Calculated properties

At the GGA-PBE level, CaO₈Pt₃Sr (space group R3m) (uniaxially strained by -0.8% along [112̄0]) (remark: doubtful: the k-points may have missed a band edge, or a crossing of bands) shows a me* of 2.18 mₑ.
At the GGA-PBEsol level, CaO₂Zn (space group R3̄m) shows a GH of 52.12 GPa, a Young's modulus (Voigt–Reuss–Hill average) of 139.6 GPa, an elastic constant C11 of 225.1 GPa, an elastic constant C12 of 121.2 GPa and an elastic constant C13 of 90.81 GPa.
According to GGA-PBE, As₂In₆P₃Sb (space group P3m1) has a crystal density of 5.021 g/cm³, an avg. NN distance rNN of 2.628 angstrom, an a-axis length of 4.333 angstrom, a unit cell dimension c of 21.43 angstrom and a ⟨d⟩ from the In site to its 4 NNs of 2.664 angstrom.
At the r²SCAN level, α-Br₃CsPb shows a harmonic mean of the directional hole effective masses of 0.175 mₑ. In the lab, Br3CsPb (Pnma) shows a hole mass of 0.26 m_e (angle-resolved photoelectron spectroscopy).
According to SevenNet-l3i5 (machine-learned potential), AlBr₁₂Cs₄Nb (space group R3̄m) has a GH of 3.02 GPa, a Young's modulus (Voigt–Reuss–Hill average) of 7.93 GPa, an elastic constant C11 of 13.13 GPa, an elastic constant C12 of 5.31 GPa, an elastic constant C13 of 4.20 GPa and an elastic constant C33 of 10.49 GPa.
At the PET-MAD-S 1.6+D3(BJ) (machine-learned potential) level, MgS₄Zn₃ (space group P3m1) shows an elastic constant C44 of 23.07 GPa.
According to rigid-ion Morse (force field), BaO₆Sc₂Zr (space group R32) has a softest optical mode frequency at q = 0 (negative if unstable) of -232.1 cm-1.
According to PBE0, CaO₆SrTi₂ (space group Amm2) ((001) plane strained biaxially by -2%) has a calculated smallest direct gap of 4.828 eV.
At the GGA-PBEsol level, FeNiSbCl (space group P3m1) shows a net magnetic moment μ of 0.58 μB per atom.
According to GGA-PBE, LaN₅Y₄ (space group R3̄m) ((0001) plane strained biaxially by -1%) (remark: without LO-TO splitting) has a top zone-centre optical mode of 541 cm-1.
At the HSE06@PBE level, Al₄MgO₈Zn (space group F4̄3m) shows a calculated band-gap energy of 6.14 eV.
According to GGA-PBE, Sr2PbTiO6 (space group I4/m) has a softest optical mode frequency at q = 0 (negative if unstable) of -86.92 cm-1.
At the LDA level, O₆PbRu₂Sn (space group P4/mmm) (8 GPa) shows a volume change of -3.295 %.
According to revPBE, NbTa₅ (space group P2/m) (uniaxially strained by +1.2% along [001]) has a total DOS at the Fermi energy of 1.250 states/eV per atom.
At the PET-MAD-S 1.6 (machine-learned potential) level, marcasite FeS₂ shows a GH of 126.3 GPa, a Young's modulus (Voigt–Reuss–Hill average) of 296.1 GPa, a Poisson's ratio from the Hill-averaged bulk and shear moduli of 0.172, a longitudinal wave velocity of the polycrystalline aggregate of 8.042 km s⁻¹, a shear sound speed (polycrystalline) of 5.061 km s⁻¹ and a θD from the mean sound velocity of 697.2 K. Measurements on FeS2 (phase not stated) find a Debye temperature of 645 K (calorimetric, low-temperature limit). Measurements on FeS2 (pyrite, Pa-3) find a shear modulus of 125.7 GPa (298 K, Voigt-Reuss-Hill average), a Young's modulus of 299.9 GPa, a Poisson's ratio of 0.137, a longitudinal speed of sound of 8000 m/s (average for the mineral) and a transverse speed of sound of 5.18 km/s.
According to r²SCAN+D4, As₂GaIn₂P (space group Cm) ((001) plane strained biaxially by +1%) has an E_strain of 1.807 meV atom⁻¹ and a mean in-plane stress σ∥ (positive = tensile) of 1.135 GPa.
According to EAM (force field), NiCu3 (space group Cmmm) (-2.4% biaxial strain in the (100) plane) has a volume of 11.4 Å3/atom.
At the HSEsol level, a 2D sheet of HfSnTe₄ shows a calculated band-gap energy of 0.00 eV.
According to PBE+U, K2Fe4Zn2O7 (space group P42/mnm) has a largest on-site spin moment of 3.680 Bohr magnetons.
At the GGA-PBEsol level, MgNbO₆Ta (space group P4̄2₁m) (-2.4% strain along [001], no Poisson relaxation) (remark: without LO-TO splitting) shows a top zone-centre optical mode of 884 cm-1.
According to PBEsol+SOC, SnSi2 (space group Fm-3m) has a total DOS at the Fermi energy of 0.638 states/eV per atom.
At the r²SCANh level, zinc-blende HgSe (space group F-43m) (+2.4% biaxial strain in the (111) plane, other dimensions held) shows a calculated smallest direct gap of 0.234 eV. Experiment gives unstrained HgSe (F-43m) a band gap of 0.0 eV (zero-gap material).
At the rigid-ion Morse (force field) level, Zr2TiGeO8 (space group Cm) (-1.2% biaxial strain in the (010) plane) (remark: doubtful: it relaxed to a cell whose proportions differ from the given one's by over 8%) shows an E_strain of 5.398 meV atom⁻¹ and a mean in-plane stress σ∥ (positive = tensile) of -5.774 GPa.
According to LDA, ClNOs₂P₂ (space group Pc) (-2.25% strain along [010], no Poisson relaxation) has an E_strain of 10.42 meV atom⁻¹ and a uniaxial stress σ (positive in tension) of -11.03 GPa.
At the GGA-PBEsol level, HfN₄Si₂ (space group Cc) shows a ⟨d⟩ from the Hf site to its 4 NNs of 2.093 angstrom.
According to SevenNet-0+D3(BJ) (machine-learned potential), α-Cl₉Cs₃Sb₂ (space group P321) ((112̄0) plane strained biaxially by -0.75%) has an E_strain of 0.188 meV atom⁻¹ and a mean in-plane stress σ∥ (positive = tensile) of -0.124 GPa.
At the GGA-PBE level, PdNiAg2Sn4 (space group P-3m1) shows a mean density of states in a window of roughly ±0.2 eV centred on EF of 0.394 states/eV per atom.
At the r²SCAN+D3(BJ) level, O₄Ru (space group C2/c) (8 GPa) shows a me* of 1.86 mₑ.
According to r²SCAN, Ge₂Ni₃RuSi₂ (space group Pm) has a mean density of states in a window of roughly ±0.2 eV centred on EF of 0.222 states/eV per atom.
At the GGA-PBE level, GeNi₂Pt₂Si₃ (space group Pm) shows a mean density of states in a window of roughly ±0.2 eV centred on EF of 0.242 states/eV per atom.
At the GGA-PBE level, GeSiTi (space group C2/c) (uniaxially strained by +1% along [001]) shows a maximum first-shell Ti–neighbour separation r_max of 2.865 angstrom and an avg. transverse strain εT of -0.211 %.
At the HSE06 level, HfO₄Sn (space group P4̄m2) (10 GPa) shows a calculated band-gap energy of 3.56 eV.